formula	space group	method	result	observed
CuAlO$_{2}$	I$\bar{4}$m2	Boltzmann equation in r2SCAN	coherence fraction κ$_{C}$/(κ$_{P}$ + κ$_{C}$) at room temperature from r2SCAN BTE calculations 0.41 %; lattice thermal conductivity anisotropy ratio κ$_{max}$/κ$_{min}$ at room temperature (BTE, r2SCAN) 1.01; lattice thermal conductivity along the least conductive direction at room temperature (r2SCAN) 27.8 W/(m K); r2SCAN Boltzmann-equation mean phonon linewidth relative to frequency at room temperature 1.83 %; direction-averaged lattice contribution to the thermal conductivity at room temperature from Boltzmann transport theory at the r2SCAN level 27.89 W/(m K)	CuAlO2 (delafossite, R-3m): thermal conductivity = 3.5 W/(m K) (298 K, bulk material)
YF$_{3}$	P$\bar{3}$c1	Boltzmann equation in r2SCAN	coherence fraction κ$_{C}$/(κ$_{P}$ + κ$_{C}$) at room temperature from r2SCAN BTE calculations 43.07 %; lattice thermal conductivity anisotropy ratio κ$_{max}$/κ$_{min}$ at room temperature (BTE, r2SCAN) 1.00; lowest principal lattice thermal conductivity at room temperature from the phonon Boltzmann equation with r2SCAN force constants 2.03 W/(m K); r2SCAN Boltzmann-equation mean phonon linewidth relative to frequency at room temperature 6.54 %; lattice thermal conductivity (κ$_{xx}$ + κ$_{yy}$ + κ$_{zz}$)/3 at room temperature in r2SCAN 2 W/(m K)	-
Cs2ZnSnTe4	I-42m	Boltzmann equation in r2SCAN+rVV10	coherence fraction κ$_{C}$/(κ$_{P}$ + κ$_{C}$) at room temperature from r2SCAN BTE calculations 6.11 %; lattice thermal conductivity anisotropy ratio κ$_{max}$/κ$_{min}$ at room temperature (BTE, r2SCAN) 2.45; lowest principal lattice thermal conductivity at room temperature from the phonon Boltzmann equation with r2SCAN force constants 0.79 W/(m K); r2SCAN Boltzmann-equation mean phonon linewidth relative to frequency at room temperature 2.46 %; direction-averaged lattice thermal conductivity κ$_{L}$ at room temperature from dispersion-corrected r2SCAN 1.17 W/(m K)	-
orthorhombic ThH₂S	Pmmn, #59	Boltzmann equation in r2SCAN	coherence fraction κ$_{C}$/(κ$_{P}$ + κ$_{C}$) at room temperature from r2SCAN BTE calculations 0.51 %; lattice thermal conductivity anisotropy ratio κ$_{max}$/κ$_{min}$ at room temperature (BTE, r2SCAN) 2.28; lowest principal lattice thermal conductivity at room temperature from the phonon Boltzmann equation with r2SCAN force constants 8.60 W/(m K); r2SCAN Boltzmann-equation mean phonon linewidth relative to frequency at room temperature 1.26 %; lattice thermal conductivity (κ$_{xx}$ + κ$_{yy}$ + κ$_{zz}$)/3 at room temperature in r2SCAN 14.2 W/(m K)	-
Ge$_{2}$SeS	Pmc2$_{1}$	Boltzmann equation in r2SCAN+D4	coherence fraction κ$_{C}$/(κ$_{P}$ + κ$_{C}$) at room temperature from r2SCAN BTE calculations 2.00 %; direction-averaged lattice contribution to the thermal conductivity at room temperature from Boltzmann transport theory at the r2SCAN level 4.92 W/(m K); r2SCAN+vdW average phonon linewidth-to-frequency ratio at room temperature 1.2 %; lattice thermal conductivity along the least conductive direction at room temperature (dispersion-corrected r2SCAN) 1.62 W/(m K); lattice thermal conductivity anisotropy ratio κ$_{max}$/κ$_{min}$ at room temperature (BTE, r2SCAN) 5.98	-
Sn$_{3}$Te$_{2}$Se	Cm	Boltzmann equation in r2SCAN+rVV10	coherence fraction κ$_{C}$/(κ$_{P}$ + κ$_{C}$) at room temperature from r2SCAN BTE calculations 24.64 %; lattice thermal conductivity anisotropy ratio κ$_{max}$/κ$_{min}$ at room temperature (BTE, r2SCAN) 1.18; lowest principal lattice thermal conductivity at room temperature from the phonon Boltzmann equation with r2SCAN force constants 1.17 W/(m K); r2SCAN Boltzmann-equation mean phonon linewidth relative to frequency at room temperature 4.79 %; direction-averaged lattice contribution to the thermal conductivity at room temperature from Boltzmann transport theory at the r2SCAN level 1.28 W/(m K)	-
TlCuHfS3	Pnma	Boltzmann equation in r2SCAN	coherence fraction κ$_{C}$/(κ$_{P}$ + κ$_{C}$) at room temperature from r2SCAN BTE calculations 13.00 %; lattice thermal conductivity anisotropy ratio κ$_{max}$/κ$_{min}$ at room temperature (BTE, r2SCAN) 2.57; lowest principal lattice thermal conductivity at room temperature from the phonon Boltzmann equation with r2SCAN force constants 0.69 W/(m K); r2SCAN Boltzmann-equation mean phonon linewidth relative to frequency at room temperature 4.00 %; direction-averaged lattice contribution to the thermal conductivity at room temperature from Boltzmann transport theory at the r2SCAN level 1.13 W/(m K)	-
Ga$_{4}$SnSb$_{2}$Se	I$\bar{4}$2m	Boltzmann equation in r2SCAN+rVV10	coherence fraction κ$_{C}$/(κ$_{P}$ + κ$_{C}$) at room temperature from r2SCAN BTE calculations 0.88 %; lattice thermal conductivity anisotropy ratio κ$_{max}$/κ$_{min}$ at room temperature (BTE, r2SCAN) 1.21; lowest principal lattice thermal conductivity at room temperature from the phonon Boltzmann equation with r2SCAN force constants 9.62 W/(m K); r2SCAN Boltzmann-equation mean phonon linewidth relative to frequency at room temperature 0.77 %; direction-averaged lattice thermal conductivity κ$_{L}$ at room temperature from dispersion-corrected r2SCAN 10.98 W/(m K)	-
BeSiP2	I-42d	Boltzmann equation in r2SCAN	coherence fraction κ$_{C}$/(κ$_{P}$ + κ$_{C}$) at room temperature from r2SCAN BTE calculations 0.40 %; lattice thermal conductivity anisotropy ratio κ$_{max}$/κ$_{min}$ at room temperature (BTE, r2SCAN) 1.06; lowest principal lattice thermal conductivity at room temperature from the phonon Boltzmann equation with r2SCAN force constants 124.00 W/(m K); r2SCAN Boltzmann-equation mean phonon linewidth relative to frequency at room temperature 0.24 %; lattice thermal conductivity (κ$_{xx}$ + κ$_{yy}$ + κ$_{zz}$)/3 at room temperature in r2SCAN 126.3 W/(m K)	-
dolomite (CaMg(CO$_{3}$)$_{2}$)	-	Boltzmann equation in r2SCAN	coherence fraction κ$_{C}$/(κ$_{P}$ + κ$_{C}$) at room temperature from r2SCAN BTE calculations 5.00 %; lattice thermal conductivity anisotropy ratio κ$_{max}$/κ$_{min}$ at room temperature (BTE, r2SCAN) 1.22; lowest principal lattice thermal conductivity at room temperature from the phonon Boltzmann equation with r2SCAN force constants 6.27 W/(m K); r2SCAN Boltzmann-equation mean phonon linewidth relative to frequency at room temperature 1.80 %; lattice thermal conductivity (κ$_{xx}$ + κ$_{yy}$ + κ$_{zz}$)/3 at room temperature in r2SCAN 7.18 W/(m K)	thermal conductivity = 5.1 W/(m K) (polycrystal, 308 K, measured on a machined disk)
Ca$_{2}$GeO$_{4}$	Pnma	Boltzmann equation in r2SCAN	coherence fraction κ$_{C}$/(κ$_{P}$ + κ$_{C}$) at room temperature from r2SCAN BTE calculations 5.39 %; lattice thermal conductivity anisotropy ratio κ$_{max}$/κ$_{min}$ at room temperature (BTE, r2SCAN) 1.57; lowest principal lattice thermal conductivity at room temperature from the phonon Boltzmann equation with r2SCAN force constants 5.14 W/(m K); r2SCAN average phonon linewidth-to-frequency ratio at room temperature 1.6 %; direction-averaged lattice contribution to the thermal conductivity at room temperature from Boltzmann transport theory at the r2SCAN level 7.06 W/(m K)	Ca2GeO4 (cunyite, Pnma): thermal conductivity = 0.03 W/(cm K) (298 K, Cr4+-doped laser crystal)
PbSn$_{2}$GeTe$_{4}$	Pm	Boltzmann equation in r2SCAN+rVV10	coherence fraction κ$_{C}$/(κ$_{P}$ + κ$_{C}$) at room temperature from r2SCAN BTE calculations 7.13 %; lattice thermal conductivity anisotropy ratio κ$_{max}$/κ$_{min}$ at room temperature (BTE, r2SCAN) 3.44; lowest principal lattice thermal conductivity at room temperature from the phonon Boltzmann equation with r2SCAN force constants 0.45 W/(m K); r2SCAN Boltzmann-equation mean phonon linewidth relative to frequency at room temperature 2.40 %; direction-averaged lattice contribution to the thermal conductivity at room temperature from Boltzmann transport theory at the r2SCAN level 1.01 W/(m K)	-